| Crystal | Symmetry | Theory | Result | lab value |
|---|---|---|---|---|
| La3Cu2Al3 | Cmcm | DFT-r2SCAN | lanthanum 5d density of states at the Fermi energy per eV per lanthanum atom 0.80; lanthanum 4f density of states at the Fermi energy per eV per lanthanum atom 0.086; copper 3d density of states at the Fermi energy per eV per copper atom 0.12; aluminum 3p density of states at the Fermi energy per eV per aluminum atom 0.51 | - |
| Sr2Au2Bi | P4/mbm | r²SCAN+rVV10 | resistivity–mean free path product along the worst axis 18.8 ×10⁻¹⁶ Ω m² | - |
| CaNiSi2 | P63/mmc | DFT-r2SCAN | average QTAIM atomic volume of Ca 14.1 Å³; average QTAIM atomic volume of Ni 16.3 Å³; average QTAIM atomic volume of Si 19.3 Å³ | - |
| Sc6BiAs2Se3 | C2/m | DFT-r2SCAN | resistivity–mean free path product along the worst axis 36.5 ×10⁻¹⁶ Ω m² | - |
| La3Rh2PtIn3 | P-62m | DFT-r2SCAN | interband part of Im ε(ω) at a photon energy of 3 eV 13; interband part of Im ε(ω) at a photon energy of 5 eV 8.3 | - |
| KPdHfF7 | Pnna | DFT-r2SCAN | n-type DOS effective mass 14 m0; electron effective density of states (Nc) at 300 K 1.3e+21 per cm³; energy distance to the next-lowest conduction band with the same spin orientation 0.00 eV; effective mass of holes 15 m0; hole DOS effective mass 13 m0; VB effective density of states at 300 K 1.1e+21 per cm³ | - |
| C6H7ClN2O2 | P-1 | r²SCAN+rVV10 | average volume per atom 10 Å3/atom | volume 10.64 Å³/atom (293 K, diffraction) |
| SbP5 | P21/m | DFT-r2SCAN | plasma frequency ωp 1.29 eV; root-mean-square Fermi velocity 3.59 ×10⁵ m/s; ρλ 112 ×10⁻¹⁶ Ω m²; minimum plasma energy ħω_p 1.08 eV; maximum plasma energy ħω_p 1.39 eV; ρλ product along the best axis 96.3 ×10⁻¹⁶ Ω m² | - |